hexagonal GeO2, uniaxial [0001] strain of -2% by AM05 => mean atomic volume 13 Å3/atom [measured: unstrained GeO2 (P3221): volume 13.53 Å³/atom (diffraction)]
triclinic C12H11Cl3CoN6 (P-1), at p = 0.5 GPa by rVV10 => mean atomic volume 11 Å3/atom [measured: C12H11Cl3CoN6 (P-1) at ambient pressure: volume 11.87 Å³/atom (100 K, diffraction)]